Calculated properties

Within DFT (r2SCAN), LaCu2Zn3 (P6/mmm) is found to have a shear elastic modulus of 43.8 GPa, a Young's modulus of elasticity of 114 GPa, a Poisson ratio (ν) of 0.30, a density ρ of 7.61 g cm⁻³, a bulk modulus under hydrostatic loading of 92.9 GPa and a universal anisotropy index A^U of 0.07.
Within DFT (r2SCAN), Pt9ZnIn2 (P4/mmm) is found to have a shear elastic modulus of 69.8 GPa, a Young's modulus of elasticity of 190 GPa, a Poisson ratio (ν) of 0.36, a density ρ of 18.1 g cm⁻³, a bulk modulus under hydrostatic loading of 225 GPa and a universal anisotropy index A^U of 0.49.
Within DFT (r2SCAN), Zr2CN (R-3m) is found to have a shear elastic modulus of 180 GPa, a Young's modulus of elasticity of 436 GPa, a Poisson ratio (ν) of 0.21, a density ρ of 6.88 g cm⁻³, a bulk modulus under hydrostatic loading of 247 GPa and a universal anisotropy index A^U of 0.03.
C10H14CrN2NaO8 (C2/c) was studied in r2SCAN+rVV10, where its shear elastic modulus equals 11.8 GPa, its Young's modulus of elasticity equals 30.0 GPa, its Poisson ratio (ν) equals 0.27, its density ρ equals 1.95 g cm⁻³, its bulk modulus under hydrostatic loading equals 20.4 GPa and its universal anisotropy index A^U equals 0.82.
Measurements on YVO4 (I41/amd) find a Young's modulus of 133 GPa, a Poisson's ratio of 0.33 (single crystal, Nd-doped) and a bulk modulus of 130 GPa (powder, high-pressure X-ray diffraction in nitrogen). Measurements on YVO4 (wakefieldite, I41/amd) find a density of 4.21 g/cm³ (synthetic). Within DFT (r2SCAN), YVO4 (Cmcm) is found to have a shear elastic modulus of 36.2 GPa, a Young's modulus of elasticity of 93.0 GPa, a Poisson ratio (ν) of 0.28, a density ρ of 3.78 g cm⁻³, a bulk modulus under hydrostatic loading of 63.5 GPa and a universal anisotropy index A^U of 1.3.
Within DFT (r2SCAN), SrCu4Al6 (P-6m2) is found to have a shear elastic modulus of 57.7 GPa, a Young's modulus of elasticity of 144 GPa, a Poisson ratio (ν) of 0.25, a density ρ of 4.76 g cm⁻³, a bulk modulus under hydrostatic loading of 95.6 GPa and a universal anisotropy index A^U of 0.18.
Within DFT (r2SCAN), GeIrO4 (Cmmm) is found to have a shear elastic modulus of 116 GPa, a Young's modulus of elasticity of 303 GPa, a Poisson ratio (ν) of 0.31, a density ρ of 9.02 g cm⁻³, a bulk modulus under hydrostatic loading of 264 GPa and a universal anisotropy index A^U of 2.3.
NbV4Mn5 (P4/mmm) was studied in DFT (r2SCAN), where its shear elastic modulus equals 79.2 GPa, its Young's modulus of elasticity equals 190 GPa, its Poisson ratio (ν) equals 0.20, its density ρ equals 6.90 g cm⁻³, its bulk modulus under hydrostatic loading equals 104 GPa and its universal anisotropy index A^U equals 0.04.